Calculated properties

Formula, Space group, System, Theory, Remark, Bulk elastic modulus [GPa], experimental value
Zr3Bi2Sb, Cmcm, -, MACE-MPA-0 (machine-learned potential), -, 81, -
Sb2SSe2, Cc, -, DFT-PBEsol, -, 14, -
SrGeS3, Pm-3m, -, DFT (LDA), -, 74, -
Cs2YScSe4, P-3m1, keeping the Cs2YScS4 lattice, SevenNet-l3i5 (machine-learned potential), -, 62, -
Co3Ag2Cu2, C2/m, -, EAM (force field), -, 130, -
CaLaGaGe, Amm2, -, DFT (r2SCAN), -, 55, -
ordered MnS0.5Te0.5, I-42d, -, MACE-MPA-0 (machine-learned potential), not the ground state, 38, -
Y2Ag5Si2, P4/mmm, -, DFT (r2SCAN), -, 90, -
ZrRhPdCu, Pmmm, -, DFT (r2SCAN), -, 186, -
Ca2ZnS3, P-3m1, -, WC, -, 75, -
ordered Mo0.5W0.5C, P-6m2, -, DFT-PBEsol, -, 391, "Mo0.5W0.5C (alloy, P-6m2): bulk modulus = 399.9 GPa (in situ high-pressure XRD)"
Mg2Cu3Si-type Mn2Co3Ge, -, -, DFT-PBEsol, -, 164, -
YOBr, R-3m, -, r²SCAN+D3(BJ), -, 41, -
MgAu5P, P4/mmm, -, PET-OMat-S (machine-learned potential), -, 108, -
Mn4GaGe3, R3, -, MACE-MPA-0 (machine-learned potential), -, 111, -
LaZr2Ir2, I4/mmm, -, PET-OMat-S (machine-learned potential), -, 120, -
MgYAu2, P63/mmc, -, DFT-PBEsol, -, 96, -
ordered Cs0.5Rb0.5O, C2, "C2 site ordering, fraction of unlike pairs = 62%", SevenNet-l3i5 (machine-learned potential), -, 24, -
ordered Ta0.5Nb0.5B2, Cmmm, -, PET-OMat-S (machine-learned potential), -, 280, -
Hg2Mg3S4Se, I-4m2, -, DFT (r2SCAN), -, 57, -
Sr2Ni3O5, Cmmm, -, PET-OMat-S (machine-learned potential), -, 87, -
PdPbF6, R-3m, -, DFT (r2SCAN), -, 70, -
Ni2AuCuSn4, P-3m1, -, DFT-PBEsol, -, 112, -
PdTe6Br2, P-1, -, rev-vdW-DF2, -, 30, -